Computed values

Task: estimate the mTASK result for rock-salt aluminium nitride.
Answer: calculated widest gap near the Fermi level 6.585 eV and calculated gap between filled and empty levels 6.585 eV
As measured, AlN (phase not stated) has a band gap of 6.2 eV (extrapolated to 0 K, Varshni fit).

Task: estimate the r2SCAN+D3(BJ)-ATM result for the (001) surface of LaAl3O6 [C2/c] (5.4 Å film).
Answer: electron affinity 1.46 eV

Task: estimate the revTPSS result for the (010) Al₂GaPAs₂ surface [Imm2, No. 44] (t_film = 5.9 Å).
Answer: electron affinity 4.90 eV

Task: estimate the GGA-PBEsol result for the (11-20) MnFe₂Co surface [P-6m2, No. 187] (t_film = 4.9 Å).
Answer: mean distance to the nearest neighbour 2.318 Å, distance between the film's outermost nuclei 4.479 Å and shortest distance between two atoms 2.279 Å

Q: What does GGA-PBEsol give for Cd substituting for Pd in PdSe2 [Pa-3] (1 in 8)?
A: The substitution energy is 0.30 eV.

Task: estimate the HSE result for Ba substituting for Cs in Cs2AgCuBr6 [I4/mmm] (25% Ba).
Answer: calculated gap between filled and empty levels 0.000 eV

Task: estimate the r²SCAN result for the (110) surface of Ag7Al3 [Pmm2] (9.4 Å film).
Answer: work function 4.48 eV

Q: What does r²SCAN give for the (11-20) surface of HfCuZn [P-6m2] (6.4 Å film)?
A: The work function is 4.46 eV.

Q: What does GGA-PBEsol give for Zn substituting for In in Rh3In [I4/mmm] (1 in 8)?
A: The density of states within about 0.4 eV of the Fermi level is 1.009 states/eV per atom.

Task: estimate the GGA-PBEsol result for the (11-20) Fe₃Co₃Ni surface [R3m, No. 160] (t_film = 6.2 Å).
Answer: density of states within about 0.2 eV of the Fermi level 1.034 states/eV per atom, spin polarisation near the Fermi level -70.18 % and largest spin moment on one atom 2.958 μB

Task: estimate the r²SCAN result for a neutral strontium antisite on the barium site (Sr(Ba)) in Ba₂SrV₂O₈ [R-3m, No. 166] (26-atom host supercell).
Answer: calculated widest gap near the Fermi level 4.076 eV and calculated gap between filled and empty levels 4.076 eV

Task: estimate the GGA-PBEsol result for the (010) surface of Ba2NiB2O6 [C2/m] (7.9 Å film).
Answer: electron affinity 4.28 eV

Q: What does r²SCAN give for neutral interstitial silver (Agᵢ) in PtAg₁₅ [P-6m2, No. 187] (Ag-rich environment, 32 atoms per supercell)?
A: The defect formation energy is 3.49 eV.

Task: estimate the GW (G0W0@r2SCAN) result for strontium tin oxide [C222₁, No. 20].
Answer: calculated widest gap near the Fermi level 4.086 eV and calculated gap between filled and empty levels 4.086 eV
In experiments on SrSnO3 (Pnma), the band gap is 4.16 eV.

Task: estimate the PET-MAD-S 1.6+D3(BJ) (machine-learned potential) result for Na₂Li₂PbSb₂ [R-3m, No. 166] (remark: without LO-TO splitting).
Answer: top optical phonon 298 cm⁻¹

Q: What does TASK give for chalcopyrite zinc silicon diarsenide?
A: The onset of strong absorption (10 per μm) is 2.932 eV, the reflectance at 589 nm is 28.88 %, the refractive index at 589 nm is 3.324, the extinction coefficient at 589 nm is 0.000, the refractive index at 193 nm is 1.947 and the extinction coefficient at 193 nm is 2.608.
In the lab, it shows a refractive index of 3.1 (experimental value quoted from a compilation).